Computed values

Compound	Space group	System	Functional	Calculated VBM–CBM gap [eV]	observed
Ga4NP2Sb	P3m1	+2% uniaxial strain along [1-100]	HISS	0.00	-
rhombohedral ordered Ge0.4Sn0.6	R3m	-	HSEsol	0.00	-
tetragonal La2ZnGa	P4/mmm	-	TM	0.00	-
M'-type lutetium tantalate	-	-1.2% equibiaxial strain in (100)	DD-RSH-CAM	6.87	-
Rb4I3BrF4	Amm2	+1.5% uniaxial strain along [001]	HSE	2.54	-
vulcanite copper(II) telluride	-	biaxially strained by +4.5% in the (001) plane, cell otherwise fixed	HSE06+D3(BJ)	0.00	-
Sb2O3	P21/c	-3.6% biaxial strain in the (010) plane, other dimensions held	GW (G0W0 from HSE06)	3.47	unstrained Sb2O3 (senarmontite, Fd-3m): band gap = 4.2 eV
cubic TaNi5	F-43m	-2.4% axial strain in the [111] direction	optB88-vdW	0.00	-
orthorhombic ordered Hg0.5Zn0.5Se0.5Te0.5	I212121	at 8 GPa	HSE	1.16	-
tetragonal Ba2InO3Cl	P4/nmm	-	GW (G0W0 from PBEsol)	3.32	-
monoclinic Rb2Zn2OSe2	C2/m	+1% axial strain in the [100] direction	HSE	2.98	-
monoclinic W2TaVC2	Cm	-	HSE	0.00	-
orthorhombic zinc silicon nitride	-	+0.5% equibiaxial strain in (001)	GGA-PBEsol	3.32	-
cubic Mg6SnO8	Fm-3m	-	HSE	5.57	-
SnGeO4	Pmmm	-	LDA (VWN)	0.88	-
tetragonal W8Hg	I4/mmm	using the Ta8Hg cell parameters	HSE12s	0.00	-
cubic K2HfTeO6	Fm-3m	+2.4% axial strain in the [001] direction	r²SCAN	3.01	-
SO2Cl2	Fdd2	-	DD-r2SCANH	8.01	-
trigonal GaAl2Sb3	P3m1	-	HSE	1.27	-
trigonal Cs2LiInF6	P-3m1	sheared by +1.5% between the [11-20] and [0001] axes	r²SCAN	6.54	-
orthorhombic MgHgBeS3	Imm2	biaxially strained by -4.5% in the (001) plane, cell otherwise fixed	TASK	2.88	-
cubic TaZrWMo	F-43m	-	HSE	0.00	-
hexagonal MgTi5	P-6m2	at 15 GPa	HSE03	0.00	-
cubic Co2GaGe	Fm-3m	-	WC	0.00	-
tetragonal ordered In0.5Ga0.5BN2	I-42m	at 1.5 GPa	GGA-PBEsol	1.98	-
orthorhombic niobium phosphide	Pnma	using the WP cell parameters	GGA-PBEsol	0.00	unstrained NbP (I41md): band gap = 0 eV (a metal, no gap)
trigonal HfPbSe3Te	P3m1	+0.8% equibiaxial strain in (0001)	rVV10	0.00	-
tetragonal ordered WNbGe0.5Si3.5	P4mm	-	r²SCAN	0.00	-
rhombohedral LiYSSe	R3m	-	HSE	2.64	-
α-carbon monoxide	P213	at 1.5 GPa	r2SCAN+D3(BJ)	6.11	-
orthorhombic AgPdSn	Amm2	-	HISS	0.00	-
Ca2Mg2AsTe2Cl	Imm2	-	HSE03	1.86	-